Computed values

At the LAK level, lillianite (Pb$_3$Bi$_2$S$_6$) (remark: it relaxed far from the starting structure) shows an atomic volume of 28 Å^3/atom. In experiments on it, the volume is 25.89 Å³/atom (diffraction).
At the BEEF-vdW level, PdSe (P4$_2$/mbc, No. 135) shows an atomic volume of 21 Å^3/atom. In experiments on PdSe (P42/mbc), the volume is 19.50 Å³/atom (153 K, diffraction).
According to HSEsol, Mn5Si3-type Y$_5$Si$_3$ has an atomic volume of 24 Å^3/atom.
At the revPBE level, K$_2$Au$_2$SnS$_4$ (P$\bar{1}$, No. 2) shows an atomic volume of 38 Å^3/atom. When K2Au2SnS4 (P-1) is measured, the volume is 26.85 Å³/atom (diffraction).
According to r²SCAN, wurtzite BeO has an atomic volume of 7 Å^3/atom. Measurements on it find a volume of 6.90 Å³/atom (diffraction).
According to revPBE+D3, CoS$_2$ (Pa$\bar{3}$, No. 205) has an atomic volume of 13 Å^3/atom. In experiments on it, the volume is 14.16 Å³/atom (295 K, diffraction).
At the revTPSS level, RbCu$_2$VS$_4$ (Ama2, No. 40) shows an atomic volume of 23 Å^3/atom. In the lab, it shows a volume of 22.71 Å³/atom (293 K, diffraction).
At the SCAN level, cubic SiP$_2$O$_7$ (Pa$\bar{3}$, No. 205) shows an atomic volume of 11 Å^3/atom. Experimentally, SiP2O7 (P21/c) has a volume of 11.01 Å³/atom (diffraction).
According to HSE06+D3, RuO2 (Pa-3) has an atomic volume of 9 Å^3/atom. When RuO2 (P42/mnm) is measured, the volume is 10.45 Å³/atom (diffraction).
According to SCAN, Na2IrO3 (C2/m) has an atomic volume of 11 Å^3/atom.
According to revPBE, SiS2-type BeBr$_2$ (remark: it relaxed far from the starting structure) has an atomic volume of 51 Å^3/atom. In experiments on it, the volume is 26.77 Å³/atom (diffraction).
At the MS2 level, CaCl2-type CaBr$_2$ (Pnnm, No. 58) shows an atomic volume of 33 Å^3/atom. In the lab, it shows a volume of 32.74 Å³/atom (diffraction).
At the r²SCAN level, tetragonal BaWO$_4$ shows an atomic volume of 17 Å^3/atom.
At the PET-OMat (a learned potential that was trained on PBE), at its own relaxed structure and not DFT's level, Ruddlesden-Popper Sr$_2$TiO$_4$ (I4/mmm, No. 139) shows an atomic volume of 14 Å^3/atom. In experiments on it, the volume is 13.58 Å³/atom (diffraction).
According to HSE06+D3, hcp Tc has an atomic volume of 14 Å^3/atom. As measured, it has a volume of 14.30 Å³/atom (diffraction).
At the PET-OMATPES (a learned potential that was trained on r2SCAN), at its own relaxed structure and not DFT's level, Co$_2$B (I4/mcm, No. 140) shows an atomic volume of 9 Å^3/atom. When it is measured, the volume is 8.85 Å³/atom (diffraction).
According to PBE0, zircon LuVO$_4$ has an atomic volume of 13 Å^3/atom. In experiments on it, the volume is 12.80 Å³/atom (298 K, diffraction).
According to r2SCAN+D3, beta-K$_3$AlF$_6$ has an atomic volume of 15 Å^3/atom.
At the vdW-DF3-opt2 level, rock-salt SrTe (Fm$\bar{3}$m, No. 225) shows an atomic volume of 37 Å^3/atom.
According to r²SCAN, cubic Laves phase LuAl2 (Fd-3m) has an atomic volume of 19 Å^3/atom.
At the HSE06 level, Na$_2$CdSnS$_4$ (C2, No. 5) shows an atomic volume of 27 Å^3/atom.
At the PET-OMATPES (a learned potential that was trained on r2SCAN), at its own relaxed structure and not DFT's level, monoclinic HfO$_2$ shows an atomic volume of 11 Å^3/atom. When it is measured, the volume is 11.53 Å³/atom (diffraction).
According to r2SCAN+D4, Cd$_4$As$_2$I$_3$ (Pa$\bar{3}$, No. 205) has an atomic volume of 31 Å^3/atom. Experimentally, it has a volume of 30.46 Å³/atom (diffraction).
At the vdW-DF2 level, full-Heusler Co$_2$TiGa shows an atomic volume of 13 Å^3/atom. In experiments on it, the volume is 12.47 Å³/atom (diffraction).